crystal & symmetry & case & lab value & method & remark & result \\
\hline
Ta2NbMoCo12 & C2 & neutral Co vacancy (site 1 of 6), 32-atom cell & - & LDA & - & near-Fermi-level density of states (DOS, window half-width ≈ 0.4 eV) 1.082 states/eV per atom \\
Sc4Rh3Cu & P4/mmm & (110) surface, 9.0 Å film & - & r2SCAN+SOC & - & near-Fermi-level density of states (DOS, window half-width ≈ 0.2 eV) 0.655 states/eV per atom \\
CuInGeSe4 & C2 & - & CuInGeSe4 (tetragonal): band gap 1.3 eV & HSE & - & calculated E_g 1.88 eV \\
Ag2MnGeS4 & I-4 & neutral Cu interstitial, 32-atom cell & - & OFR2 & doubtful & net spin magnetisation per cell 0.333 μ_B; maximum atom-resolved spin moment 4.199 μ_B \\
TaIr & Pmma & Mo substituting for Ir (site 2 of 2), 1 in 12 & - & SCAN+rVV10 & doubtful: it includes the strain energy of another functional's geometry & ΔE_sub 1.60 eV \\
Cu2Ni4Co & #12 & - & - & PET-OMat-S (machine-learned potential) & - & transverse sound velocity v_t of the polycrystalline aggregate 2.993 km/s; Debye characteristic temperature from elastic data 447.6 K \\
(1 1 0) WFe5Si4 surface & #123 & 7.7 Å film & - & r²SCAN & doubtful: it includes the strain energy of another functional's geometry & surface formation energy 2.50 J/m² \\
silver aluminium selenide (AgAlSe2) & #166 & - & - & PET-MAD-S 1.6 (machine-learned potential) & - & formation energy from the elements -0.64 eV atom⁻¹ \\
W3Hf3C4Si2 & #156 & neutral W antisite on the Hf site (W_Hf) (site 2 of 3), 48-atom cell & - & HSE & doubtful: the cells may differ in a second way, such as a distortion that only some of them made, so their differences needn't come from the stated change & near-Fermi-level density of states (DOS, window half-width ≈ 0.4 eV) 0.295 states/eV per atom \\
Mo2PrSi2C & #123 & - & volume 16.01 Å³/atom (295 K, diffraction) & r²SCAN & - & average volume per atom 16.2 A^3/atom \\
MoTiHf2N2 & #38 & - & - & r²SCAN & - & near-Fermi-level density of states (DOS, window half-width ≈ 0.4 eV) 0.501 states/eV per atom \\
(11-20) Cd4MgTe5 surface & #160 & 4.6 Å film & - & PBEsol+D3 & - & electron affinity (EA) 3.10 eV \\
(10-10) Ga2Ni2ScLa surface & #164 & 14.7 Å film & - & GGA-PBEsol & doubtful: the cells may differ in a second way, such as a distortion that only some of them made, so their differences needn't come from the stated change & WF 3.70 eV \\
Li3BrI2 & Imm2 & (010) surface, 13.1 Å film & - & MGGAC & - & electron affinity (EA) 1.52 eV \\
Sc2Sb2Se3Te3 & Cm & - & - & r2SCAN+D3(BJ) & - & average interlayer spacing 9.873 angstrom \\
MnZr6S2 & #157 & neutral S vacancy (V_S), 27-atom cell, from the pure elements & - & GGA-PBEsol & - & formation energy 4.62 eV \\
CdHgS2 & Pmc21 & (010) surface, 14.3 Å film & - & HSE & - & calculated E_g^dir 1.630 eV \\
Cu4Al4S4Te3Se & Pm & - & - & HSE & - & mean bond length at the Te site for 4-fold coordination 2.611 angstrom; mean bond length at the Se site for 4-fold coordination 2.370 angstrom \\
GaNiRuMn & #216 & neutral Mn antisite on the Ga site (Mn_Ga), 32-atom cell, from the pure elements & - & MACE-MPA-0 (machine-learned potential) & - & formation energy 1.06 eV \\
TiSn2O4 & #135 & Pd-for-Sn substitution (Pd_Sn), 1 in 8 & - & GGA-PBEsol & doubtful & net spin magnetisation per cell 0.156 μ_B; maximum atom-resolved spin moment 0.044 μ_B \\
(1 0 0) BiPt2Y2 surface & #127 & 11.8 Å film & - & r²SCAN & - & surface formation energy 1.21 J/m² \\
AgCs2Cl3 & #62 & neutral Cl vacancy (V_Cl) (site 1 of 3), 48-atom cell & - & HSE & - & average outward breathing displacement of the defect's nearest neighbours -0.547 angstrom; displacement d_max of the most displaced host atom 0.548 angstrom \\
SrCuTeO6 & P312 & - & - & r²SCAN & - & lattice parameter a 5.091 angstrom; lattice parameter c 5.428 angstrom \\
In2Te & - & (110) film, about 12 Å thick, with Au for the outermost In & - & r²SCAN & - & WF 4.33 eV \\